| formula | space group | system | method | remark | result | experiment |
|---|---|---|---|---|---|---|
| Ba$_{2}$La$_{4}$S$_{7}$O | R3m | - | r2SCAN+D4 | doubtful: it includes the strain energy of another functional's geometry | excess enthalpy over a mechanical mixture of Fd$\bar{3}$m BaLa$_{2}$O$_{4}$ and Fd$\bar{3}$m BaLa$_{2}$S$_{4}$ 23.69 meV per atom | - |
| Ce$_{3}$CrN | Pm$\bar{3}$m | - | MACE-MPA-0 (machine-learned potential) | - | average volume per atom 23.2 A^3/atom | - |
| RbIrS$_{2}$ | P$\bar{3}$m1 | - | r2SCAN | without LO-TO splitting | ω$_{max}$(Γ) 346 cm-1 | - |
| TiTaSi$_{2}$ | Pmc2$_{1}$ | - | vdW-DF3-opt1 | - | average DOS within approximately ±0.2 eV of the Fermi level 0.533 states/eV per atom | - |
| GaAlPN | Pmm2 | - | HSE06 | doubtful | theoretical E$_{g}$^dir 0.501 eV | - |
| W$_{2}$Mo$_{2}$Si$_{7}$Ge | I4mm | - | LDA | doubtful: it includes the strain energy of another functional's geometry | E$_{form}$ -0.45 eV per atom | - |
| monoclinic Ga$_{2}$S$_{3}$ | - | +2.4% biaxial strain in the (001) plane | SevenNet-0 (machine-learned potential) | - | average volume per atom 23.4 A^3/atom | unstrained Ga2S3 (Cc): volume 21.34 Å³/atom (294 K, diffraction) |
| In2AgSn2 | P3m1 | - | PBEsol | - | E$_{form}$ 0.04 eV per atom | - |